MgCd3HgTe5 (space group Imm2) by DFT-PBE → hole effective mass (harmonic mean over directions) 0.148 m_0
Ni(111) surface, 4.0 Å film by DFT-PBEsol → magnetic moment 0.7 μB per atom
SnCr2SiSe6, 2D sheet by DFT-PBE (remark: doubtful) → electron affinity 4.9 eV
SrB6 (space group Pm-3m), (110) surface, 14.8 Å film by DFT-HSE06 → calculated VBM–CBM gap 0.0 eV [expt.: bulk SrB6 (cubic hexaboride (CaB6 type), Pm-3m): band gap 1.0 eV (20 K, ARPES)]
rhombohedral AsFeO3 (space group R3m) by DFT-PBE → lattice constant a 5.587 Å, c lattice constant 7.390 Å
monoclinic In4Al2As3Sb3 (space group Cm) by PET-MAD-S 1.6 (machine-learned potential) → cell volume per atom 30 Å^3/atom
hexagonal TaSe2 (space group P63/mmc), 2D sheet, 3 layers by optB88-vdW → electronic DOS in a window of about ±0.2 eV centered on the Fermi energy 0.830 states/eV per atom
epsilon-AuSn2(100) surface, 6.9 Å film by DFT-PBE (remark: doubtful: it includes the strain energy of another functional's geometry) → E_surf 0.6 J m-2
orthorhombic Si2N2O (space group Cmc21), Va_Si (q = 0), 30-atom cell, from the pure elements by RPBE (remark: doubtful: it includes the strain energy of another functional's geometry) → defect formation enthalpy ΔH_f 12.2 eV
CuPt-type In0.5Ga0.5As(11-20) surface, 8.3 Å film by PW91 → E_vac − E_VBM 5.0 eV
willemite-II Si3N4, Va_N (q = 0), 28-atom cell by HSE06+D3(BJ) → calculated max. energy gap near E_F 2.463 eV, calculated HOMO-LUMO energy gap ΔE_HL 0.000 eV, total spin moment m_s of the cell 1 μB, largest local spin magnetic moment μ_spin 0.097 μB [expt.: undoped Si3N4 (amorphous): band gap 5.0 eV (298 K)]
rhombohedral Al2NP(11-20) surface (space group R3m), 6.9 Å film by PBE+D3(BJ) → electron affinity 3.9 eV